Calculated properties

When ZnHf$_2$N (space group R$\bar{3}$m) (-2.4% (0001) biaxial strain) is calculated with hybrid DFT (HSE06), the theoretical energy gap is 0.0 eV.
We ran rMS-RPBEl on InNi$_2$Zn (space group P4/mmm) and found that its theoretical energy gap is 0.0 eV.
When TiPtCuZn (space group I-4m2) is calculated with hybrid DFT (HSE06), the theoretical energy gap is 0.0 eV.
When BiLaNa$_2$TeS$_3$ (space group Pm) is calculated with DFT (r2SCAN), the theoretical energy gap is 2.1 eV.
When ZrWS$_2$Se$_2$ (space group P3m1) is calculated with HSE12s, the theoretical energy gap is 0.0 eV.
We ran r2SCAN+D3(BJ) on Ga2TeS (space group P63mc) (+0.8% biaxial strain in the (0001) plane) and found that its theoretical energy gap is 1.0 eV.
When MgPbSnS3 (space group P3m1) is calculated with HSEsol, the theoretical energy gap is 0.5 eV.
We ran DFT (LDA) on CoMn (space group Pm$\bar{3}$m) and found that its theoretical energy gap is 0.0 eV.
We ran hybrid DFT (HSE06) on NaGeP (space group R3m) and found that its theoretical energy gap is 1.2 eV.
We ran DFT (r2SCAN) on CuNiTi (space group I4mm) and found that its theoretical energy gap is 0.0 eV.
When GaCu$_2$ScO$_4$ (space group P$\bar{3}$m1) (+2.25% (0001) biaxial strain) is calculated with TASK, the theoretical energy gap is 1.8 eV.
When Mo$_2$WO$_8$ (space group P$\bar{3}$m1) (-1.5% (0001) biaxial strain) is calculated with vdW-DF-cx, the theoretical energy gap is 0.0 eV.
We ran r2SCANh on ordered Sn$_{0.125}$Ge$_{0.125}$Si$_{0.75}$ (space group P$\bar{4}$2m) (+2.4% biaxial strain parallel to (001), zero out-of-plane strain) and found that its theoretical energy gap is 0.8 eV.
When BiMgCsBr$_6$ (space group P312) is calculated with SOGGA, the theoretical energy gap is 3.5 eV.
We ran PBEsol+DMFT on V$_2$NbC (space group Cmcm) and found that its theoretical energy gap is 0.0 eV.
We ran r2SCAN+rVV10 on 2H-MoTe$_2$ (space group P6$_3$/mmc) and found that its theoretical energy gap is 0.9 eV. As measured, it has a band gap of 0.94 eV (room-temperature photoluminescence).
We ran GW (G₀W₀@r2SCAN) on Co$_4$S$_3$OCl$_4$ (space group P3m1) and found that its theoretical energy gap is 1.8 eV.
When Zn$_2$SnCdTe$_4$ (space group I$\bar{4}$) (uniaxial strain ∥ [001]: -0.75%) is calculated with PBEsol+D3(BJ), the theoretical energy gap is 0.4 eV.
When Heusler Fe$_2$MnSi is calculated with hybrid DFT (HSE06), the theoretical energy gap is 0.0 eV.
We ran DFT (LDA) on Zn$_4$SnSe$_5$ (space group Imm2) (+1% biaxial strain parallel to (001), zero out-of-plane strain) and found that its theoretical energy gap is 0.9 eV.
We ran hybrid DFT (HSE06) on ordered Al$_{0.25}$In$_{0.75}$P$_{0.75}$Sb$_{0.25}$ (space group Pm) and found that its theoretical energy gap is 0.9 eV.
We ran hybrid DFT (HSE06) on AlP (space group P4$_2$/mnm) and found that its theoretical energy gap is 2.5 eV. Experimentally, AlP (F-43m) has a band gap of 2.43 eV.
When Mn2GaSi (space group P4/mmm) is calculated with LDA+SOC, the theoretical energy gap is 0.0 eV.
When L12 CrPd3 (space group Pm-3m) is calculated with hybrid DFT (HSE06), the theoretical energy gap is 0.0 eV.
When ordered MgSn$_{0.5}$Ge$_{0.5}$N$_2$ (space group Pc) is calculated with DD-r2SCANH, the theoretical energy gap is 3.7 eV.
We ran r2SCAN+D3(BJ) on NOF (space group P212121) (at 3 GPa) (remark: doubtful: the cells may differ in a second way, such as a distortion that only some of them made, so their differences needn't come from the stated change) and found that its theoretical energy gap is 3.3 eV.
When SnZnAgNaS$_4$ (space group I$\bar{4}$) is calculated with hybrid DFT (HSE06), the theoretical energy gap is 2.0 eV.
We ran MVS on GaSrB$_2$O$_6$ (space group R$\bar{3}$) (+0.5% (0001) biaxial strain) and found that its theoretical energy gap is 0.0 eV.
We ran MGGAC on CuHfSi$_2$ (space group P4/nmm) (+2.4% (001) biaxial strain) and found that its theoretical energy gap is 0.0 eV.
When InAgMg$_2$Se$_4$ (space group I$\bar{4}$2m) (P = 1 GPa) is calculated with DFT (r2SCAN), the theoretical energy gap is 1.8 eV.
We ran hybrid DFT (HSE06) on ordered Ga$_{0.2}$Sc$_{0.4}$In$_{0.4}$N (space group C2/m) and found that its theoretical energy gap is 2.5 eV.
We ran DFT (LDA) on SnAl$_2$MgO$_6$ (space group P$\bar{3}$m1) (at the lattice parameters of MgGa$_2$SnO$_6$) (remark: doubtful: the gap is so narrow that the bands may be crossed or inverted) and found that its theoretical energy gap is 0.1 eV.